Simulation summary

- In5AlGa2Te8 (C2): DFT-PBEsol volume 29.4 Å³ per atom
- (112̄0) In₂GaAlSb₄ surface (R3m), film 11.4 angstroms in thickness: DFT-PBE electron affinity 4.05 eV
- ordered Sn₀.₅Si₀.₅O₂ (C222₁): DFT-PBE (remark: doubtful: it includes the strain energy of another functional's geometry) formation energy -1.99 eV per atom
- In₂GaP₃ (P3m1), Pb-on-In substitution (Pb_In) (site 2 of 2), 1-in-8 replacement: PW91 (remark: doubtful: it includes the strain energy of another functional's geometry) substitution energy 1.44 eV
- CoNiAl2 (P21), (001) surface, 9.1 Å film: DFT-PBE (remark: doubtful: it includes the strain energy of another functional's geometry) surface energy 2.42 J/m²
- (100) GaAl₂As₃ surface (I4̄m2), film 4.0 angstroms in thickness: DFT-PBEsol electron affinity 3.79 eV
- B27 TiSi, neutral Si vacancy (V_Si), supercell size: 32 atoms, chemical potential limit: Si-rich: PET-MAD-S 1.6 (machine-learned potential) formation energy 2.34 eV
- ZrTa2C3 (I4/mmm), (001) surface, 20.3 Å film: DFT-PBEsol surface energy 1.89 J/m²
- (100) ordered ZnS₀.₆Se₀.₄ surface (C2), film 4.3 angstroms in thickness: DFT (LDA) (remark: doubtful: it includes the strain energy of another functional's geometry) surface energy 0.85 J/m²
- ordered Sc₀.₅In₀.₅N (Amm2), neutral In vacancy (V_In) (site 3 of 3), 24 atoms/cell: WC (remark: doubtful) net spin moment of the cell 0.231 μB, largest spin moment on one atom 0.044 μB
- HfTi2C3 (P-3m1), neutral Ti vacancy, 24-atom cell: DFT-r2SCAN density of states within about 0.4 eV of the Fermi level 0.268 states/eV per atom
- Ba₅Al₅Pb (P6̄m2), neutral Pb interstitial (Pbᵢ), 33-atom host supercell, chemical potentials taken from the elemental phases: MACE-MPA-0 (machine-learned potential) formation energy 0.57 eV
- (100) trirutile-type MgTa₂O₆ surface, film 9.5 angstroms in thickness: HSE06@PBE calculated smallest direct gap 5.082 eV [measured: bulk MgTa2O6 (P42/mnm): band gap = 4.28 eV (absorption edge in optical transmission)]
- wurtzite AlN (P6₃mc): DFT-PBEsol formation energy -1.47 eV per atom [measured: formation enthalpy = -318 kJ/mol, or -1.648 eV/atom (298.15 K)]
- CdS, (110) slab, around 10 angstroms thick, outermost sulfur swapped out for selenium: HSE06@PBE electron affinity 4.03 eV
- monoclinic Ni₃Se₄, Br-on-Se substitution (Br_Se) (4-fold site), 1-in-16 replacement: DFT-r2SCAN substitution energy 0.16 eV